crystal & symmetry & system & method & result & experimental value \\
\hline
GaAgRe2 & P4/mmm, no. 123 & under 8 GPa pressure & r2SCAN meta-GGA & unit-cell edge length a 2.954 Å; calculated density 15.80 g/cc; average nearest-neighbor distance 2.611 Å; shortest Ga–neighbor distance in the first coordination shell 2.553 Å; distance from gallium to the furthest atom in its first coordination sphere 2.553 Å; volume change -3.292 % & - \\
CuPt-ordered GaAlAs2 & R3m & -3% uniaxial strain along [0001] & DFT (PBEsol) & unit-cell edge length a 4.049 Å; lattice parameter c 19.11 Å; calculated density 4.527 g/cc; average nearest-neighbor distance 2.429 Å; shortest Al–neighbor distance in the first coordination shell 2.424 Å; distance from aluminum to the furthest atom in its first coordination sphere 2.452 Å & - \\
CrCuSiO4 & Pnma, no. 62 & - & PBE+U & unit-cell edge length a 10.49 Å; cell length b 5.864 Å; lattice parameter c 4.917 Å & - \\
rock-salt hafnium nitride & - & under 6 GPa pressure & DFT (PBEsol) & unit-cell edge length a 4.467 Å; calculated density 14.34 g/cc; average nearest-neighbor distance 2.234 Å; shortest Hf–neighbor distance in the first coordination shell 2.234 Å; distance from hafnium to the furthest atom in its first coordination sphere 2.234 Å; volume change -1.961 % & HfN (Fm-3m) at ambient pressure: a = 4.52 Å (experimental value quoted from Structure Reports); HfN (cubic, Fm-3m) at ambient pressure: density = 13.8 g/cm³ (298 K) \\
InGaAs2 & P3m1 & +1.6% biaxial strain in the (0001) plane & r2SCAN meta-GGA & unit-cell edge length a 4.217 Å; lattice parameter c 13.64 Å; calculated density 5.288 g/cc; average nearest-neighbor distance 2.533 Å; shortest In–neighbor distance in the first coordination shell 2.612 Å; distance from indium to the furthest atom in its first coordination sphere 2.653 Å & - \\
Cd4SeTe3 & P3m1, no. 156 & - & r2SCAN meta-GGA & unit-cell edge length a 4.562 Å; lattice parameter c 14.93 Å; calculated density 5.624 g/cc; average nearest-neighbor distance 2.769 Å; shortest Se–neighbor distance in the first coordination shell 2.663 Å; distance from selenium to the furthest atom in its first coordination sphere 2.734 Å & - \\
Sn3ZrSe8 & P-3m1, no. 164 & - & rVV10 & unit-cell edge length a 3.901 Å; lattice parameter c 24.43 Å; calculated density 5.566 g/cc; average nearest-neighbor distance 2.766 Å; shortest Se–neighbor distance in the first coordination shell 2.741 Å; distance from selenium to the furthest atom in its first coordination sphere 2.775 Å & - \\
tetragonal perovskite VPbO3 & - & - & r2SCAN meta-GGA & unit-cell edge length a 3.791 Å; lattice parameter c 4.732 Å; calculated density 7.476 g/cc; average nearest-neighbor distance 1.937 Å; shortest O–neighbor distance in the first coordination shell 1.659 Å; distance from oxygen to the furthest atom in its first coordination sphere 1.982 Å & a = 3.804, c = 4.677 Å (300 K, diffraction) \\